{"compound": "CuSnO2", "space_group": "Imma, #74", "system": "-1% isotropic strain within the (100) plane", "method": "PET-OMat-S (machine-learned potential)", "volume [Å³/atom]": 18}
{"compound": "ordered Sc0.6In0.2Ga0.2N", "space_group": "R3m, #160", "method": "DFT (PBE)", "volume [Å³/atom]": 11}
{"compound": "NaAuC2N2", "space_group": "R-3, #148", "method": "r2SCAN meta-GGA", "volume [Å³/atom]": 17}
{"compound": "GeSi3C4", "space_group": "Pmm2", "method": "r2SCAN+rVV10", "volume [Å³/atom]": 11}
{"compound": "AgGaSSe", "space_group": "Pm", "method": "DFT (PBEsol)", "volume [Å³/atom]": 19}
{"compound": "BaIrAgIn2", "space_group": "I4mm", "system": "+0.5% uniaxial strain along [110]", "method": "r2SCAN meta-GGA", "volume [Å³/atom]": 25}
{"compound": "MoCrGe2S2", "space_group": "P2/m, #10", "method": "PET-OMat-S (machine-learned potential)", "volume [Å³/atom]": 18}
{"compound": "cubic cobalt zirconium hexafluoride", "space_group": "Fm-3m, #225", "method": "DFT (PBEsol)", "volume [Å³/atom]": 16, "experiment": "volume 15.93 Å³/atom (diffraction)"}
{"compound": "Ba2SrHf3O9", "space_group": "P4/mmm, #123", "method": "DFT (PBE)", "volume [Å³/atom]": 15}
{"compound": "Ru2Ir5Co5", "space_group": "P3m1, #156", "system": "-2.25% isotropic strain within the (0001) plane", "method": "r2SCAN meta-GGA", "remark": "doubtful", "volume [Å³/atom]": 13}
{"compound": "Pb2AlBiO6", "space_group": "Fm-3m", "system": "at 4 GPa", "method": "SevenNet-l3i5 (machine-learned potential)", "volume [Å³/atom]": 13}
{"compound": "PbIn", "space_group": "I-4m2, #119", "method": "DFT (PBE)", "volume [Å³/atom]": 31}
{"compound": "Au2ZnSnSe4", "space_group": "C2, #5", "method": "DFT (PBEsol)", "volume [Å³/atom]": 25}
{"compound": "PtSeTe", "space_group": "P3m1", "method": "optB88-vdW", "volume [Å³/atom]": 24}
{"compound": "Li3CuO3", "space_group": "P42/mnm, #136", "system": "-3% isotropic strain within the (001) plane", "method": "PET-OMat-S+D3(BJ) (machine-learned potential)", "volume [Å³/atom]": 9}
{"compound": "Ba2Zr2Se3Te3", "space_group": "Amm2", "method": "DFT (PBEsol)", "volume [Å³/atom]": 30}